Relaxed structures from a DFT study of Ti on Si's site in Si (Fd-3m)

They can include metastable forms and reference structures, such as a clean host or a free molecule. Learned potentials proposed many of the starting structures, and made any amorphous part.

A periodic cell (Si53Ti), relaxed in r2SCAN with forces of up to 0.18 eV/Å left:
54
Lattice="8.1665 -8.1665 0 8.1665 0 8.1665 0 -8.1665 8.1665" pbc="T T T"
Ti 8.439 -7.897 1.154
Si 4.766 -3.402 2.049
Si 7.438 -5.894 2.106
Si 2.275 -0.732 2.107
Si 8.892 -10.199 3.391
Si 6.133 -7.438 3.392
Si 3.399 -4.767 3.414
Si 7.518 -8.813 4.728
Si 4.724 -6.138 4.795
Si 10.23 -6.104 4.755
Si 2.028 -3.442 4.796
Si 7.485 -3.392 4.773
Si 4.774 -0.681 4.773
Si 6.15 -10.181 6.089
Si 11.568 -10.219 6.122
Si 8.868 -7.464 6.114
Si 6.113 -4.765 6.121
Si 8.852 -13.001 6.187
Si 3.33 -7.477 6.187
Si 7.466 -0.702 7.3
Si 7.504 -11.548 7.449
Si 4.783 -8.827 7.448
Si 10.22 -8.837 7.468
Si 7.494 -6.113 7.468
Si 12.943 -6.109 7.46
Si 4.718 -3.447 7.485
Si 10.225 -3.392 7.46
Si 1.813 -6.349 7.662
Si 11.487 -13.011 8.809
Si 6.1 -12.867 8.807
Si 3.467 -10.234 8.807
Si 8.857 -10.197 8.835
Si 14.295 -10.204 8.767
Si 6.135 -7.476 8.835
Si 11.583 -7.466 8.825
Si 8.866 -4.75 8.825
Si 10.237 -11.556 10.176
Si 7.496 -8.837 10.191
Si 12.968 -8.822 10.161
Si 4.776 -6.096 10.176
Si 10.219 -6.114 10.19
Si 7.509 -3.365 10.16
Si 14.316 -12.901 11.53
Si 11.598 -10.182 11.531
Si 11.646 -15.611 11.608
Si 8.891 -12.854 11.608
Si 6.137 -10.196 11.567
Si 8.856 -7.476 11.555
Si 12.957 -11.542 12.888
Si 10.236 -8.834 12.899
Si 7.497 -6.098 12.899
Si 14.28 -15.622 14.238
Si 8.88 -10.221 14.237
Si 11.599 -12.902 14.269

A periodic cell (Si53Ti), relaxed in r2SCAN with forces of up to 0.12 eV/Å left:
54
Lattice="8.1665 -8.1665 0 8.1665 0 8.1665 0 -8.1665 8.1665" pbc="T T T"
Si 7.499 -6.153 2.013
Si 4.716 -3.45 2.047
Si 2.015 -0.669 2.018
Si 3.364 -4.803 3.435
Si 8.89 -10.222 3.458
Si 6.112 -7.441 3.454
Si 7.479 -8.852 4.757
Si 4.656 -6.167 4.845
Si 10.212 -6.122 4.751
Si 2 -3.512 4.846
Si 7.418 -3.387 4.797
Si 4.781 -0.749 4.798
Si 11.54 -10.251 6.139
Si 6.122 -10.21 6.127
Si 8.839 -7.493 6.118
Si 6.08 -4.792 6.14
Si 8.777 -13.107 6.197
Si 3.225 -7.552 6.194
Si 12.938 -6.136 7.441
Si 10.198 -3.395 7.441
Si 7.72 -0.446 7.375
Si 7.463 -11.616 7.463
Si 4.715 -8.87 7.462
Si 10.204 -8.853 7.482
Si 7.479 -6.129 7.483
Si 4.841 -3.323 7.504
Si 1.409 -6.755 7.598
Si 11.559 -12.938 8.703
Si 8.829 -10.242 8.82
Si 14.471 -10.029 8.774
Si 6.089 -7.503 8.819
Si 11.58 -7.481 8.826
Si 8.851 -4.752 8.826
Si 6.11 -12.952 8.854
Si 3.38 -10.222 8.854
Ti 10.041 -14.459 10.016
Si 10.24 -11.558 10.184
Si 7.466 -8.865 10.169
Si 13.002 -8.802 10.163
Si 4.774 -6.093 10.185
Si 10.195 -6.136 10.18
Si 7.531 -3.33 10.163
Si 14.304 -12.875 11.499
Si 6.1 -10.233 11.528
Si 11.624 -10.195 11.5
Si 8.827 -7.506 11.532
Si 11.647 -15.702 11.599
Si 8.8 -12.854 11.598
Si 10.218 -8.89 12.839
Si 7.442 -6.114 12.838
Si 12.947 -11.551 12.887
Si 14.301 -15.649 14.232
Si 8.85 -10.199 14.233
Si 11.587 -12.913 14.258

A periodic cell (Si53Ti, charge +1, atomic moments summing to 0.6 μB), relaxed in r2SCAN with forces of up to 0.13 eV/Å left:
54
Lattice="8.1665 -8.1665 0 8.1665 0 8.1665 0 -8.1665 8.1665" pbc="T T T"
Si 2.013 -0.679 2.049
Si 7.486 -6.157 2.051
Si 4.713 -3.453 2.055
Si 3.358 -4.807 3.428
Si 8.877 -10.23 3.466
Si 6.1 -7.454 3.468
Si 7.475 -8.857 4.774
Si 10.211 -6.121 4.753
Si 7.408 -3.385 4.791
Si 4.781 -0.756 4.79
Si 4.649 -6.16 4.856
Si 2.007 -3.517 4.858
Si 6.117 -10.216 6.129
Si 11.542 -10.247 6.136
Si 8.839 -7.491 6.116
Si 6.083 -4.791 6.137
Si 8.777 -13.112 6.192
Si 3.221 -7.555 6.187
Si 12.933 -6.142 7.438
Si 10.191 -3.401 7.438
Si 7.715 -0.453 7.364
Si 7.465 -11.62 7.476
Si 4.713 -8.868 7.474
Si 10.206 -8.85 7.481
Si 7.481 -6.126 7.483
Si 4.865 -3.3 7.496
Si 1.378 -6.793 7.621
Si 11.585 -12.911 8.684
Si 6.112 -12.965 8.841
Si 3.368 -10.221 8.84
Si 8.832 -10.24 8.812
Si 14.48 -10.018 8.778
Si 6.09 -7.5 8.813
Si 11.58 -7.484 8.824
Si 8.849 -4.753 8.825
Ti 10.099 -14.395 9.985
Si 10.243 -11.55 10.19
Si 7.467 -8.864 10.164
Si 12.999 -8.803 10.166
Si 4.781 -6.087 10.19
Si 10.195 -6.138 10.177
Si 7.529 -3.332 10.164
Si 14.305 -12.869 11.505
Si 6.101 -10.231 11.515
Si 11.63 -10.197 11.505
Si 8.826 -7.506 11.521
Si 11.642 -15.698 11.593
Si 8.801 -12.855 11.595
Si 10.212 -8.889 12.837
Si 7.445 -6.12 12.838
Si 12.946 -11.555 12.897
Si 14.294 -15.65 14.22
Si 8.851 -10.207 14.221
Si 11.586 -12.914 14.259

A periodic cell (Si53Ti, charge -1, atomic moments summing to 0.7 μB), relaxed in r2SCAN with forces of up to 0.15 eV/Å left:
54
Lattice="8.1665 -8.1665 0 8.1665 0 8.1665 0 -8.1665 8.1665" pbc="T T T"
Si 4.762 -3.403 2.025
Si 7.383 -5.987 2.158
Si 2.168 -0.794 2.162
Si 8.846 -10.246 3.42
Si 6.099 -7.486 3.413
Si 3.403 -4.767 3.404
Si 7.5 -8.837 4.742
Si 10.202 -6.127 4.746
Si 4.748 -6.141 4.772
Si 2.027 -3.427 4.777
Si 7.499 -3.38 4.771
Si 4.779 -0.665 4.768
Si 8.854 -12.946 6.134
Si 6.131 -10.202 6.107
Si 11.568 -10.207 6.116
Si 3.392 -7.475 6.135
Si 8.85 -7.483 6.125
Si 6.127 -4.765 6.115
Si 7.467 -0.7 7.435
Si 7.487 -11.569 7.466
Si 4.762 -8.847 7.467
Si 10.212 -8.846 7.479
Si 2.032 -6.133 7.474
Si 7.488 -6.121 7.48
Si 12.937 -6.119 7.467
Si 4.755 -3.412 7.462
Si 10.211 -3.396 7.466
Si 6.107 -12.907 8.838
Si 11.566 -12.931 8.797
Si 3.422 -10.226 8.839
Si 8.845 -10.21 8.839
Si 14.281 -10.221 8.789
Si 6.12 -7.487 8.838
Si 11.579 -7.479 8.837
Si 8.854 -4.756 8.839
Ti 8.811 -15.69 9.037
Si 10.223 -11.57 10.178
Si 12.948 -8.85 10.173
Si 7.486 -8.845 10.195
Si 4.756 -6.113 10.177
Si 10.212 -6.123 10.194
Si 7.48 -3.391 10.176
Si 14.294 -12.929 11.544
Si 11.576 -10.198 11.543
Si 11.607 -15.638 11.588
Si 8.862 -12.882 11.591
Si 6.125 -10.204 11.565
Si 8.849 -7.484 11.562
Si 12.933 -11.565 12.902
Si 10.219 -8.846 12.916
Si 7.482 -6.119 12.916
Si 14.296 -15.657 14.289
Si 11.57 -12.928 14.275
Si 8.846 -10.199 14.287

A periodic cell (Si53Ti, charge -1, atomic moments summing to 1.8 μB), relaxed in r2SCAN with forces of up to 0.13 eV/Å left:
54
Lattice="8.1665 -8.1665 0 8.1665 0 8.1665 0 -8.1665 8.1665" pbc="T T T"
Si 4.763 -3.403 2.03
Si 7.305 -5.95 2.171
Si 2.224 -0.865 2.177
Si 8.845 -10.251 3.414
Si 6.079 -7.482 3.414
Si 3.396 -4.769 3.4
Si 7.493 -8.836 4.723
Si 10.201 -6.134 4.721
Si 4.732 -6.139 4.78
Si 2.026 -3.432 4.78
Si 7.503 -3.371 4.777
Si 4.799 -0.664 4.779
Si 8.864 -12.955 6.141
Si 6.131 -10.2 6.094
Si 11.578 -10.214 6.105
Si 3.375 -7.466 6.14
Si 8.847 -7.485 6.102
Si 6.118 -4.754 6.105
Si 7.494 -11.561 7.45
Si 10.201 -3.41 7.449
Si 4.769 -8.837 7.45
Si 10.212 -8.847 7.458
Si 2.019 -6.146 7.504
Si 7.483 -6.122 7.458
Si 12.925 -6.131 7.45
Si 4.768 -3.397 7.477
Si 7.521 -0.647 7.513
Si 6.095 -12.9 8.792
Si 11.567 -12.929 8.792
Si 3.433 -10.24 8.79
Si 8.847 -10.207 8.83
Si 14.3 -10.2 8.796
Si 6.125 -7.486 8.831
Si 11.569 -7.484 8.831
Si 8.847 -4.764 8.83
Ti 8.857 -15.65 9.173
Si 10.217 -11.571 10.174
Si 12.935 -8.852 10.175
Si 7.489 -8.844 10.191
Si 4.759 -6.115 10.173
Si 10.206 -6.126 10.191
Si 7.479 -3.399 10.175
Si 14.298 -12.937 11.548
Si 11.563 -10.2 11.549
Si 11.614 -15.653 11.577
Si 8.848 -12.89 11.575
Si 6.131 -10.203 11.563
Si 8.847 -7.485 11.568
Si 12.931 -11.568 12.896
Si 10.21 -8.848 12.926
Si 7.484 -6.121 12.927
Si 14.321 -15.669 14.31
Si 11.562 -12.938 14.258
Si 8.83 -10.182 14.308

A periodic cell (Si127Ti, charge -1, atomic moments summing to 0.5 μB), relaxed in r2SCAN:
128
Lattice="10.8887 -10.8887 0 10.8887 0 10.8887 0 -10.8887 10.8887" pbc="T T T"
Si 10.274 -8.885 1.995
Si 2.01 -0.611 2.002
Si 7.474 -6.149 2.057
Si 4.742 -3.419 2.058
Si 11.624 -12.9 3.42
Si 8.878 -10.157 3.417
Si 6.112 -7.496 3.438
Si 3.395 -4.779 3.438
Si 10.213 -11.565 4.761
Si 7.463 -8.862 4.803
Si 12.937 -8.849 4.757
Si 4.74 -6.151 4.804
Si 10.17 -6.093 4.835
Si 2.03 -3.429 4.804
Si 7.48 -3.418 4.776
Si 4.808 -0.733 4.837
Si 8.855 -12.922 6.136
Si 11.568 -10.21 6.127
Si 6.113 -4.778 6.144
Si 11.574 -15.7 6.191
Si 14.284 -12.96 6.167
Si 6.078 -10.204 6.191
Si 3.375 -7.515 6.172
Si 8.821 -7.496 6.166
Si 10.201 -14.301 7.502
Si 7.476 -11.577 7.503
Si 12.928 -11.568 7.501
Si 10.209 -8.851 7.503
Si 15.649 -8.842 7.486
Si 7.464 -6.127 7.525
Si 12.935 -6.125 7.489
Si 4.763 -3.429 7.527
Si 10.208 -3.405 7.488
Si 7.483 -0.681 7.487
Si 4.66 -8.892 7.587
Si 1.999 -6.229 7.587
Si 11.519 -18.55 8.947
Si 8.846 -15.665 8.87
Si 14.273 -15.69 8.876
Si 6.111 -12.931 8.871
Si 11.565 -12.936 8.864
Si 17.028 -12.932 8.865
Si 3.226 -10.257 8.947
Si 8.841 -10.215 8.866
Si 14.296 -10.207 8.857
Si 6.092 -7.508 8.873
Si 11.572 -7.483 8.858
Si 8.846 -4.75 8.865
Si 10.463 -0.424 10.113
Si 10.199 -17.057 10.21
Si 7.473 -14.305 10.222
Si 12.924 -14.305 10.226
Si 4.719 -11.578 10.212
Si 10.202 -11.578 10.226
Si 15.662 -11.565 10.218
Si 7.473 -8.855 10.228
Si 12.933 -8.846 10.217
Si 18.395 -8.845 10.198
Si 4.799 -6.095 10.246
Si 10.214 -6.116 10.218
Si 15.657 -6.122 10.21
Si 12.933 -3.383 10.201
Si 7.589 -3.3 10.242
Si 1.404 -9.484 10.358
Si 14.283 -18.375 11.507
Si 19.926 -12.741 11.51
Si 8.857 -18.394 11.607
Si 6.118 -15.662 11.598
Si 11.552 -15.68 11.573
Si 17.077 -15.59 11.578
Si 3.385 -12.922 11.611
Si 8.834 -12.943 11.585
Si 14.295 -12.932 11.575
Si 6.094 -10.224 11.576
Si 11.568 -10.209 11.58
Si 17.035 -10.2 11.571
Si 8.846 -7.483 11.575
Si 14.297 -7.482 11.578
Si 11.579 -4.744 11.572
Ti 12.825 -19.857 12.772
Si 12.935 -16.995 12.943
Si 10.202 -14.308 12.931
Si 15.675 -14.272 12.938
Si 7.47 -11.575 12.932
Si 12.931 -11.574 12.935
Si 18.444 -11.533 12.913
Si 4.775 -8.845 12.95
Si 10.204 -8.847 12.936
Si 15.659 -8.849 12.933
Si 7.506 -6.103 12.938
Si 12.93 -6.119 12.933
Si 10.247 -3.333 12.913
Si 17.016 -18.362 14.29
Si 11.492 -18.3 14.344
Si 8.835 -15.665 14.297
Si 14.304 -15.648 14.29
Si 19.766 -15.604 14.272
Si 6.123 -12.953 14.297
Si 11.562 -12.94 14.289
Si 17.06 -12.901 14.273
Si 8.838 -10.216 14.29
Si 14.294 -10.208 14.295
Si 11.571 -7.484 14.295
Si 14.375 -21.174 14.364
Si 12.935 -14.299 15.636
Si 18.389 -14.276 15.649
Si 10.2 -11.578 15.645
Si 15.677 -11.562 15.641
Si 7.478 -8.843 15.635
Si 10.215 -6.101 15.64
Si 15.664 -17 15.65
Si 12.921 -8.857 15.657
Si 17.026 -21.085 17.029
Si 14.297 -18.365 17.002
Si 19.721 -18.354 16.974
Si 11.581 -15.64 17.03
Si 17.025 -15.64 17.015
Si 8.841 -12.937 17.016
Si 14.311 -12.946 16.974
Si 11.557 -10.221 17.012
Si 12.947 -11.612 18.322
Si 10.167 -8.83 18.321
Si 18.379 -17.009 18.368
Si 15.657 -14.287 18.369
Si 19.742 -21.094 19.699
Si 17.02 -18.371 19.738
Si 14.296 -15.646 19.741
Si 11.573 -12.923 19.702

A periodic cell (Si53Ti, charge -2, atomic moments summing to 1.1 μB), relaxed in r2SCAN:
54
Lattice="8.1665 -8.1665 0 8.1665 0 8.1665 0 -8.1665 8.1665" pbc="T T T"
Si 4.764 -3.405 2.008
Si 7.421 -6.06 2.124
Si 2.112 -0.751 2.128
Si 8.863 -10.225 3.43
Si 6.108 -7.466 3.429
Si 3.405 -4.76 3.406
Si 7.491 -8.84 4.748
Si 10.208 -6.125 4.747
Si 4.745 -6.141 4.769
Si 2.024 -3.421 4.769
Si 7.505 -3.388 4.761
Si 4.779 -0.66 4.762
Si 8.86 -12.934 6.123
Si 6.13 -10.203 6.124
Si 11.574 -10.211 6.117
Si 3.398 -7.472 6.123
Si 8.85 -7.483 6.124
Si 6.12 -4.758 6.117
Si 2.065 -6.1 7.427
Si 7.458 -0.709 7.407
Si 7.485 -11.582 7.472
Si 4.75 -8.847 7.471
Si 10.213 -8.847 7.48
Si 7.485 -6.12 7.479
Si 12.946 -6.121 7.47
Si 4.765 -3.401 7.487
Si 10.211 -3.386 7.47
Si 11.565 -12.933 8.809
Si 8.847 -10.218 8.845
Si 14.298 -10.201 8.809
Si 6.114 -7.486 8.844
Si 11.583 -7.481 8.845
Si 8.85 -4.75 8.844
Ti 8.839 -15.668 8.933
Si 6.127 -12.933 8.857
Si 3.403 -10.209 8.857
Si 10.209 -11.586 10.194
Si 7.485 -8.847 10.198
Si 12.953 -8.84 10.194
Si 4.745 -6.123 10.194
Si 10.211 -6.121 10.198
Si 7.491 -3.38 10.194
Si 11.571 -10.204 11.55
Si 11.585 -15.665 11.59
Si 8.835 -12.915 11.589
Si 14.294 -12.927 11.55
Si 6.121 -10.211 11.568
Si 8.848 -7.484 11.571
Si 12.933 -11.566 12.912
Si 10.216 -8.85 12.92
Si 7.482 -6.116 12.92
Si 14.291 -15.662 14.283
Si 11.568 -12.93 14.29
Si 8.837 -10.209 14.282

A periodic cell (Si53Ti, charge -2), relaxed in r2SCAN with forces of up to 0.13 eV/Å left:
54
Lattice="8.1665 -8.1665 0 8.1665 0 8.1665 0 -8.1665 8.1665" pbc="T T T"
Si 4.763 -3.402 2.019
Si 7.452 -6.063 2.129
Si 2.087 -0.729 2.133
Si 8.852 -10.232 3.429
Si 6.119 -7.485 3.417
Si 3.403 -4.768 3.405
Si 4.769 -0.66 4.75
Si 7.491 -8.844 4.752
Si 4.755 -6.143 4.751
Si 10.212 -6.12 4.756
Si 2.029 -3.43 4.762
Si 7.502 -3.381 4.757
Si 8.847 -12.928 6.134
Si 6.126 -10.206 6.13
Si 11.569 -10.209 6.111
Si 3.414 -7.481 6.127
Si 8.85 -7.483 6.126
Si 6.125 -4.763 6.11
Si 2.093 -6.084 7.421
Si 7.411 -0.741 7.39
Si 7.484 -11.573 7.477
Si 4.756 -8.847 7.48
Si 10.213 -8.842 7.474
Si 7.487 -6.123 7.474
Si 12.941 -6.119 7.481
Si 4.76 -3.408 7.459
Si 10.214 -3.394 7.479
Si 11.577 -12.914 8.821
Si 8.85 -10.209 8.847
Si 14.277 -10.232 8.818
Si 6.12 -7.483 8.848
Si 11.578 -7.483 8.849
Si 8.848 -4.757 8.848
Ti 8.823 -15.679 8.871
Si 6.128 -12.926 8.864
Si 3.402 -10.207 8.865
Si 10.214 -11.568 10.193
Si 7.488 -8.841 10.197
Si 12.944 -8.845 10.188
Si 4.756 -6.119 10.19
Si 10.209 -6.126 10.196
Si 7.489 -3.397 10.192
Si 11.58 -15.643 11.586
Si 8.854 -12.903 11.595
Si 14.292 -12.928 11.563
Si 6.125 -10.203 11.569
Si 11.575 -10.203 11.563
Si 8.848 -7.484 11.579
Si 12.933 -11.567 12.913
Si 10.214 -8.843 12.923
Si 7.485 -6.123 12.923
Si 14.274 -15.648 14.286
Si 11.574 -12.923 14.302
Si 8.853 -10.216 14.292

A periodic cell (Si53Ti, charge -2, atomic moments summing to 2 μB), relaxed in r2SCAN with forces of up to 0.10 eV/Å left:
54
Lattice="8.1665 -8.1665 0 8.1665 0 8.1665 0 -8.1665 8.1665" pbc="T T T"
Si 4.765 -3.4 2.03
Si 7.293 -5.937 2.181
Si 2.238 -0.878 2.189
Si 8.842 -10.26 3.413
Si 6.069 -7.485 3.413
Si 3.388 -4.776 3.39
Si 7.495 -8.834 4.708
Si 10.199 -6.134 4.708
Si 4.726 -6.13 4.776
Si 2.034 -3.438 4.777
Si 7.498 -3.365 4.774
Si 4.807 -0.669 4.776
Si 8.873 -12.961 6.143
Si 6.136 -10.195 6.089
Si 11.578 -10.211 6.11
Si 3.37 -7.457 6.142
Si 8.847 -7.486 6.098
Si 6.119 -4.755 6.11
Si 7.502 -11.556 7.445
Si 4.775 -8.83 7.444
Si 10.212 -8.848 7.445
Si 7.484 -6.121 7.445
Si 12.92 -6.138 7.445
Si 10.194 -3.415 7.444
Si 2.02 -6.144 7.521
Si 4.767 -3.398 7.47
Si 7.522 -0.646 7.541
Si 6.093 -12.898 8.783
Si 11.574 -12.924 8.803
Si 3.434 -10.24 8.78
Si 8.855 -10.201 8.833
Si 14.291 -10.208 8.805
Si 6.13 -7.479 8.832
Si 11.564 -7.492 8.833
Si 8.839 -4.769 8.833
Ti 8.862 -15.647 9.209
Si 10.222 -11.567 10.17
Si 12.928 -8.859 10.171
Si 7.496 -8.838 10.176
Si 4.765 -6.111 10.17
Si 10.197 -6.134 10.178
Si 7.473 -3.406 10.171
Si 11.621 -15.652 11.579
Si 8.849 -12.884 11.575
Si 14.299 -12.94 11.56
Si 6.14 -10.193 11.56
Si 11.559 -10.198 11.559
Si 8.845 -7.487 11.571
Si 12.93 -11.568 12.893
Si 10.208 -8.847 12.926
Si 7.484 -6.124 12.926
Si 14.328 -15.68 14.317
Si 11.558 -12.941 14.256
Si 8.82 -10.174 14.314

A periodic cell (Si53Ti, charge -4), relaxed in r2SCAN with forces of up to 0.14 eV/Å left:
54
Lattice="8.1665 -8.1665 0 8.1665 0 8.1665 0 -8.1665 8.1665" pbc="T T T"
Si 4.772 -3.416 1.998
Si 7.452 -6.19 2.053
Si 2.122 -0.704 2.135
Si 8.853 -10.191 3.424
Si 6.104 -7.481 3.447
Si 3.402 -4.76 3.409
Si 2.031 -3.395 4.743
Si 7.51 -3.411 4.737
Si 7.488 -8.842 4.776
Si 4.745 -6.134 4.766
Si 10.194 -6.117 4.775
Si 4.788 -0.669 4.754
Si 8.867 -12.913 6.108
Si 6.123 -10.216 6.138
Si 11.583 -10.214 6.124
Si 3.399 -7.489 6.107
Si 6.116 -4.753 6.12
Si 8.844 -7.487 6.15
Si 2.124 -6.048 7.39
Si 7.437 -0.677 7.431
Si 7.493 -11.586 7.474
Si 10.217 -8.86 7.481
Si 4.754 -8.842 7.468
Si 7.48 -6.112 7.476
Si 12.926 -6.125 7.466
Si 4.778 -3.395 7.497
Si 10.192 -3.381 7.468
Ti 8.939 -15.669 8.83
Si 11.573 -12.913 8.83
Si 14.294 -10.189 8.825
Si 6.144 -12.964 8.852
Si 3.391 -10.2 8.855
Si 8.846 -10.22 8.859
Si 6.108 -7.477 8.855
Si 11.576 -7.492 8.859
Si 8.841 -4.75 8.86
Si 10.195 -11.596 10.204
Si 12.944 -8.85 10.203
Si 7.485 -8.849 10.197
Si 4.743 -6.116 10.199
Si 10.207 -6.121 10.202
Si 7.494 -3.369 10.192
Si 11.585 -15.637 11.626
Si 8.811 -12.974 11.559
Si 14.289 -12.914 11.559
Si 6.123 -10.217 11.569
Si 11.556 -10.212 11.569
Si 8.842 -7.488 11.579
Si 12.927 -11.566 12.92
Si 10.199 -8.862 12.921
Si 7.487 -6.105 12.908
Si 14.286 -15.642 14.274
Si 11.555 -12.92 14.3
Si 8.802 -10.206 14.291

A periodic cell (Si127Ti, charge -1, atomic moments summing to 0.5 μB), relaxed in r2SCAN:
128
Lattice="10.8887 -10.8887 0 10.8887 0 10.8887 0 -10.8887 10.8887" pbc="T T T"
Si 7.475 -6.111 2.04
Si 4.775 -3.415 2.04
Si 10.137 -8.763 2.114
Si 2.132 -0.775 2.135
Si 11.571 -12.954 3.429
Si 8.832 -10.198 3.421
Si 6.13 -7.487 3.405
Si 3.404 -4.765 3.405
Si 10.21 -11.565 4.764
Si 7.475 -8.854 4.781
Si 12.928 -8.847 4.764
Si 4.766 -6.128 4.766
Si 10.216 -6.109 4.779
Si 2.036 -3.419 4.78
Si 7.485 -3.4 4.766
Si 4.778 -0.675 4.782
Si 11.571 -15.658 6.13
Si 8.85 -12.927 6.123
Si 14.292 -12.932 6.126
Si 6.123 -10.208 6.129
Si 11.57 -10.207 6.126
Si 3.403 -7.488 6.128
Si 8.847 -7.483 6.125
Si 6.125 -4.764 6.127
Si 10.207 -14.292 7.486
Si 7.484 -11.573 7.485
Si 12.932 -11.569 7.487
Si 4.773 -8.853 7.479
Si 10.208 -8.846 7.487
Si 15.655 -8.843 7.485
Si 2.037 -6.12 7.481
Si 7.485 -6.126 7.49
Si 12.933 -6.121 7.485
Si 4.766 -3.402 7.492
Si 10.213 -3.408 7.481
Si 7.476 -0.677 7.477
Si 11.569 -18.36 8.833
Si 14.291 -15.655 8.849
Si 6.123 -12.929 8.849
Si 11.569 -12.93 8.848
Si 3.417 -10.201 8.834
Si 8.845 -10.209 8.846
Si 14.295 -10.207 8.847
Si 6.121 -7.486 8.85
Si 11.573 -7.485 8.847
Si 8.848 -4.763 8.849
Si 8.851 -15.653 8.851
Si 17.018 -12.93 8.851
Si 2.095 -8.787 10.146
Si 10.141 -0.745 10.135
Si 10.209 -17.016 10.214
Si 7.483 -14.293 10.208
Si 12.932 -14.29 10.211
Si 4.76 -11.569 10.208
Si 10.207 -11.569 10.211
Si 15.657 -11.567 10.211
Si 7.483 -8.849 10.21
Si 12.934 -8.847 10.211
Si 18.379 -8.846 10.211
Si 4.772 -6.116 10.217
Si 10.209 -6.127 10.21
Si 15.657 -6.121 10.208
Si 7.478 -3.415 10.217
Si 12.929 -3.4 10.213
Ti 11.574 -21.12 11.603
Si 8.827 -18.353 11.576
Si 14.303 -18.363 11.566
Si 6.125 -15.651 11.573
Si 11.569 -15.652 11.571
Si 17.013 -15.653 11.572
Si 3.426 -12.951 11.573
Si 8.843 -12.931 11.57
Si 14.295 -12.929 11.572
Si 19.721 -12.943 11.566
Si 6.118 -10.208 11.569
Si 11.57 -10.208 11.571
Si 17.021 -10.207 11.569
Si 8.844 -7.486 11.571
Si 14.298 -7.484 11.57
Si 11.57 -4.765 11.569
Si 12.929 -17.015 12.931
Si 10.209 -14.29 12.931
Si 15.657 -14.291 12.934
Si 7.481 -11.567 12.929
Si 12.934 -11.568 12.933
Si 18.381 -11.565 12.932
Si 4.76 -8.849 12.932
Si 10.207 -8.847 12.933
Si 15.659 -8.848 12.93
Si 7.484 -6.125 12.934
Si 12.932 -6.126 12.931
Si 10.211 -3.402 12.929
Si 14.313 -21.1 14.317
Si 11.564 -18.352 14.313
Si 17.01 -18.376 14.29
Si 8.847 -15.65 14.294
Si 14.29 -15.652 14.288
Si 19.739 -15.651 14.288
Si 6.122 -12.928 14.292
Si 11.571 -12.93 14.293
Si 17.02 -12.927 14.29
Si 8.843 -10.209 14.292
Si 14.297 -10.207 14.293
Si 11.57 -7.486 14.293
Si 15.651 -17.012 15.652
Si 12.934 -14.291 15.655
Si 18.378 -14.292 15.653
Si 10.21 -11.566 15.653
Si 15.658 -11.571 15.654
Si 7.482 -8.846 15.653
Si 12.931 -8.85 15.654
Si 10.207 -6.124 15.654
Si 17.016 -21.097 17.018
Si 14.289 -18.375 17.012
Si 19.736 -18.377 17.014
Si 17.014 -15.652 17.013
Si 11.569 -15.646 17.018
Si 8.848 -12.928 17.015
Si 14.293 -12.927 17.014
Si 11.57 -10.208 17.017
Si 18.377 -17.012 18.375
Si 15.653 -14.292 18.375
Si 12.934 -11.568 18.377
Si 10.206 -8.849 18.376
Si 19.717 -21.101 19.718
Si 17.017 -18.375 19.738
Si 14.289 -15.649 19.739
Si 11.569 -12.944 19.719

A periodic cell (Si53Ti, charge -1, atomic moments summing to 0.6 μB), relaxed in r2SCAN with forces of up to 0.26 eV/Å left:
54
Lattice="8.1665 -8.1665 0 8.1665 0 8.1665 0 -8.1665 8.1665" pbc="T T T"
Ti 8.33 -8.044 1.233
Si 4.761 -3.432 2.031
Si 7.441 -5.941 2.09
Si 2.263 -0.752 2.1
Si 8.9 -10.224 3.388
Si 6.133 -7.456 3.382
Si 3.401 -4.793 3.415
Si 7.518 -8.835 4.696
Si 10.229 -6.126 4.742
Si 4.714 -6.171 4.794
Si 2.023 -3.475 4.79
Si 7.48 -3.427 4.758
Si 4.768 -0.707 4.762
Si 11.57 -10.258 6.117
Si 6.155 -10.2 6.075
Si 8.864 -7.494 6.1
Si 6.095 -4.788 6.116
Si 8.874 -13.041 6.183
Si 3.309 -7.482 6.187
Si 7.476 -0.714 7.257
Si 7.506 -11.582 7.43
Si 4.771 -8.851 7.431
Si 12.947 -6.129 7.442
Si 10.225 -3.41 7.442
Si 10.222 -8.865 7.456
Si 7.49 -6.138 7.454
Si 4.722 -3.468 7.498
Si 1.76 -6.423 7.695
Si 14.34 -10.178 8.736
Si 11.465 -13.057 8.761
Si 6.104 -12.898 8.799
Si 3.457 -10.255 8.806
Si 8.854 -10.227 8.822
Si 6.127 -7.502 8.821
Si 11.585 -7.489 8.811
Si 8.865 -4.774 8.81
Si 12.995 -8.832 10.128
Si 7.525 -3.359 10.126
Si 10.244 -11.591 10.153
Si 7.495 -8.86 10.179
Si 4.765 -6.113 10.155
Si 10.225 -6.132 10.171
Si 14.324 -12.909 11.491
Si 11.611 -10.199 11.493
Si 8.861 -7.494 11.54
Si 11.645 -15.636 11.593
Si 8.883 -12.884 11.586
Si 6.133 -10.224 11.553
Si 12.967 -11.556 12.862
Si 10.251 -8.856 12.876
Si 7.499 -6.103 12.873
Si 14.287 -15.641 14.206
Si 11.605 -12.916 14.247
Si 8.879 -10.239 14.203
